First-principles data

SrAlSiN3 in P21 was studied in HSE06, where its calculated E<sub>g</sub> equals 4.62 eV. NaV<sub>2</sub>HSe<sub>2</sub> in P4/mmm was studied in r2SCAN+rVV10, where its calculated E<sub>g</sub> equals 0.29 eV. Al<sub>2</sub>SiCN<sub>2</sub> in R3m was studied in r2SCAN, where its calculated E<sub>g</sub> equals 2.19 eV. Within r2SCAN+rVV10, CuGaBr<sub>4</sub> in P-42c is found to have a calculated E<sub>g</sub> of 1.99 eV. KMn<sub>3</sub>O<sub>6</sub> in Cm was studied in r2SCAN+U, where its calculated E<sub>g</sub> equals 1.24 eV. KSi<sub>2</sub>O<sub>3</sub>F<sub>3</sub> in F-43m was studied in HSE06, where its calculated E<sub>g</sub> equals 7.17 eV. Within r2SCAN+rVV10, AgYS<sub>2</sub> in R-3m (no spin) is found to have a calculated E<sub>g</sub> of 2.30 eV. K<sub>2</sub>LaIO<sub>6</sub> in P6<sub>3</sub>/mmc was studied in r2SCAN, where its calculated E<sub>g</sub> equals 3.08 eV. Cs<sub>2</sub>AgIrF<sub>6</sub> in Fm-3m was studied in r2SCAN, where its calculated E<sub>g</sub> equals 2.01 eV. Measurements on Sr2GaSbO6 (I4/m) find a band gap of 3.52 eV (powder, 295 K, diffuse reflectance). Within HSE06, Sr<sub>2</sub>GaSbO<sub>6</sub> in I4/m is found to have a calculated E<sub>g</sub> of 3.24 eV. Within HSE06, LuScSi<sub>2</sub>O<sub>7</sub> in C2 is found to have a calculated E<sub>g</sub> of 6.71 eV. Within HSE06, Mn<sub>2</sub>TlSbTe in I4mm is found to have a calculated E<sub>g</sub> of 1.32 eV. BaSrNCl in R-3m was studied in HSE06, where its calculated E<sub>g</sub> equals 2.36 eV. Within HSE06, half-Heusler ZrRuTe is found to have a calculated E<sub>g</sub> of 1.75 eV. ordered Cs<sub>0.5</sub>Rb<sub>0.5</sub>InF<sub>3</sub> in R3 was studied in HSE06, where its calculated E<sub>g</sub> equals 4.10 eV. orthorhombic CsSrCl<sub>3</sub> in Pnma was studied in HSE06, where its calculated E<sub>g</sub> equals 6.63 eV. Within HSE06, TlPb2BiO4 in P4/nmm is found to have a calculated E<sub>g</sub> of 2.74 eV. Within DD-r2SCANH with spin-orbit coupling, LuSF in P4/nmm is found to have a calculated E<sub>g</sub> of 2.81 eV. defect chalcopyrite ZnGa<sub>2</sub>S<sub>4</sub> was studied in r2SCAN, where its calculated E<sub>g</sub> equals 2.92 eV. Within HSE06, Ag<sub>2</sub>AuI<sub>3</sub> in Cmc2<sub>1</sub> is found to have a calculated E<sub>g</sub> of 2.51 eV. Measurements on Cu3TiO4 (phase not stated) find an optical gap of 2.15 eV (powder, Tauc plot with exponent 1/2, UV-Vis DRS Tauc plot). Cu<sub>3</sub>TiO<sub>4</sub> in Pnnm was studied in r2SCAN, where its calculated E<sub>g</sub> equals 0.84 eV. half-Heusler LiGaSn was studied in HSE06, where its calculated E<sub>g</sub> equals 0.00 eV. Rb<sub>2</sub>Sn<sub>2</sub>O<sub>3</sub> in R-3m was studied in r2SCAN+U, where its calculated E<sub>g</sub> equals 1.37 eV. Within HSE06, Cs<sub>2</sub>PtBi<sub>2</sub> in Cmcm is found to have a calculated E<sub>g</sub> of 0.00 eV. Within HSE06, Lu2Se3 in Pbcn is found to have a calculated E<sub>g</sub> of 2.55 eV. FeMoF6 in R-3 was studied in r2SCAN+rVV10, where its calculated E<sub>g</sub> equals 0.51 eV. Within r2SCAN+rVV10, KPdS<sub>2</sub> in P2/m is found to have a calculated E<sub>g</sub> of 1.38 eV. Within HSE06, Tl<sub>8</sub>V<sub>2</sub>O<sub>9</sub> in R-3m is found to have a calculated E<sub>g</sub> of 1.89 eV. cubic perovskite KMgH<sub>3</sub> (start: HSE06) was studied in GW (G0W0@HSE06), where its calculated E<sub>g</sub> equals 5.41 eV. Within r2SCAN+D4, BiCl<sub>3</sub> in Pnma is found to have a calculated E<sub>g</sub> of 3.77 eV. Within HSE06, Sr(N3)2 in I4/mcm is found to have a calculated E<sub>g</sub> of 4.16 eV. Within r2SCANh, Li<sub>3</sub>Ba<sub>2</sub>NbN<sub>4</sub> in C2/c is found to have a calculated E<sub>g</sub> of 3.45 eV.